{"formula": "tetragonal zirconium dioxide", "case": "(100) face, 10.8 Å film", "xc": "PBE0@PBE", "ionization energy [eV]": 7.34}
{"formula": "LiCr3O8", "sg": "Pnnm", "case": "Mg substituting for Li, 1 in 4", "xc": "r2SCAN", "remark": "not the ground state; doubtful", "substitution energy [eV]": -1.45}
{"formula": "K4 Sn1 Te4", "sg": "P-43m", "case": "arsenic dopant on a tellurium site (AsTe), 12.5% As", "xc": "PBEsol", "net spin moment of the cell [μB]": 1, "largest spin moment on one atom [μB]": 0.335}
{"formula": "C3 Ge1 Si4", "sg": "Amm2", "case": "tin dopant on a germanium site (SnGe), 1 in 4", "xc": "r2SCAN", "substitution energy [eV]": 2.33}
{"formula": "InSbSeTe2", "sg": "R3m", "case": "I substituting for Te (6-fold site), 1 in 14", "xc": "PBE+D3", "remark": "doubtful: it includes the strain energy of another functional's geometry", "substitution energy [eV]": -0.84}
{"formula": "Hf3 Zr1", "sg": "P-6m2", "xc": "PET-OMat-S (machine-learned potential)", "lowest optical phonon at the zone centre (negative if imaginary) [cm⁻¹]": 55.10}
{"formula": "S3 Sb4 Se3", "sg": "Pmn21", "xc": "PBE+D3(BJ)", "volume [Å³ per atom]": 25.0}
{"formula": "Ga2 N1 P1", "sg": "P3m1", "case": "(11-20) face, 5.3 Å film", "xc": "r2SCAN", "electron affinity [eV]": 4.24}
{"formula": "Ge1 O4 Sn1", "sg": "Cmmm", "xc": "PBE", "remark": "doubtful: it includes the strain energy of another functional's geometry", "formation energy [eV per atom]": -1.40}
{"formula": "I2 K4 O1", "sg": "I4/mmm", "case": "(100) face, 5.4 Å film", "xc": "PBE", "electron affinity [eV]": 1.74}
{"formula": "S1 Se1 Sn1", "sg": "C2/m", "case": "2D slab, 2 layers", "xc": "r2SCAN+D3(BJ)", "ionization energy [eV]": 6.46}
{"formula": "Cd2 Cl3 Hg2 I5", "sg": "Pmm2", "case": "neutral iodine self-interstitial (I_i), 24-atom cell", "xc": "LDA", "remark": "doubtful", "net spin moment of the cell [μB]": 0.318, "largest spin moment on one atom [μB]": 0.154}
{"formula": "lead(II) bromide", "sg": "P63mc", "case": "2D slab, 1 layer", "xc": "HSE06@PBE", "calculated band gap [eV]": 3.66, "experimental value": "bulk PbBr2 (Pnma): band gap 4.1 eV (8 K, two-photon excitation spectroscopy)"}
{"formula": "As1 In3 P2", "sg": "P3m1", "case": "zinc dopant on an indium site (ZnIn) (next to 3 As and 1 P), 1 in 12", "xc": "PBE", "lattice constant a [Å]": 4.217, "mean distance from the doped site to its 4 nearest neighbours [Å]": 2.463}
{"formula": "Al4 As5 B4 P1 Sb2", "sg": "P1", "xc": "SevenNet-0 (machine-learned potential)", "shear modulus (Hill average) [GPa]": 30.83, "Young's modulus (Hill average) [GPa]": 82.28, "highest zone-centre vibration of the computed cell [cm⁻¹]": 609.3, "energy of mixing from Al2B2As3Sb and Al2B2P3Sb in the Cm structure [meV/atom]": 4.709}
{"formula": "SrCaTi2O6", "sg": "Fm-3m", "xc": "LDA", "bulk modulus [GPa]": 205}
{"formula": "GaAlN2", "sg": "Pmc21", "case": "(010) surface, 16.3 Å film", "xc": "PBE", "electron affinity [eV]": 3.46}
{"formula": "Ge1 Mg2 N4 Si1", "sg": "Pc", "case": "neutral antisite germanium on the magnesium sublattice (GeMg) (site 2 of 2), 32-atom cell, from the pure elements", "xc": "LAK", "remark": "doubtful: it includes the strain energy of another functional's geometry", "formation energy [eV]": 5.04}
{"formula": "Co3 Pd1 Si4", "sg": "R3", "xc": "r2SCAN", "density of states within about 0.4 eV of the Fermi level [states/eV per atom]": 0.350}
{"formula": "Ca2 H9 Mg1 Ni3", "sg": "P-3m1", "xc": "PBEsol", "formation energy [eV per atom]": -0.45}
{"formula": "Cr1 Cs1 F6 K1 Rb1", "sg": "F-43m", "xc": "PBEsol", "transverse speed of sound in a polycrystal [km/s]": 2.089, "elastic Debye temperature [K]": 268.3}
{"formula": "As1 Cd2 P3 Sn2", "sg": "C2", "xc": "PBE", "density [g/cm³]": 4.854, "mean distance to the nearest neighbour [Å]": 2.575, "lattice constant a [Å]": 13.27, "lattice constant b [Å]": 6.018, "lattice constant c [Å]": 6.051, "β of the conventional cell [°]": 116.9}
{"formula": "SnGeCSi5", "sg": "Cm", "xc": "r2SCAN", "density [g/cm³]": 3.736, "mean distance to the nearest neighbour [Å]": 2.175, "lattice constant a [Å]": 12.58, "lattice constant b [Å]": 3.755, "lattice constant c [Å]": 6.565, "β of the conventional cell [°]": 99.78}
{"formula": "Mg1 O2 Zn1", "sg": "P3m1", "case": "(11-20) face, 4.9 Å film", "xc": "PBE+D3", "remark": "doubtful: it includes the strain energy of another functional's geometry", "surface energy [J/m²]": 1.50}
{"formula": "boron arsenide", "case": "germanium dopant on an arsenic site (GeAs) in a sheet, 1 in 16", "xc": "r2SCAN", "remark": "doubtful", "net spin moment of the cell [μB]": 0.500, "largest spin moment on one atom [μB]": 0.030}
{"formula": "Co1 Cu4", "sg": "C2/m", "case": "(100) face, 7.3 Å film", "xc": "PBEsol", "surface energy [J/m²]": 2.10}
{"formula": "Cd1 I4 Rb2", "sg": "I4/mmm", "xc": "PBE+D3(BJ)", "electron effective mass [electron masses]": 0.45}
{"formula": "cubic diamond (carbon)", "case": "phosphorus at a substitutional site (PC), 1 in 54", "xc": "r2SCAN", "remark": "doubtful", "net spin moment of the cell [μB]": 0.267, "largest spin moment on one atom [μB]": 0.022}
{"formula": "Al1 As2 Ga1", "sg": "C2", "xc": "PBE0@PBE", "calculated smallest direct gap [eV]": 2.248}
{"formula": "phenacite-type germanium(IV) nitride", "xc": "HSE06", "calculated widest gap near the Fermi level [eV]": 3.523, "calculated gap between filled and empty levels [eV]": 3.523}
{"formula": "Al3 As2 P1", "sg": "Cc", "xc": "PET-OMat-S (machine-learned potential)", "bulk modulus [GPa]": 72}
{"formula": "rutile stannic oxide", "sg": "P42/mnm", "case": "(100) face, 4.8 Å film", "xc": "HSE06", "electron affinity [eV]": 6.04, "experimental value": "SnO2 (P42/mnm): electron affinity 4.8 eV"}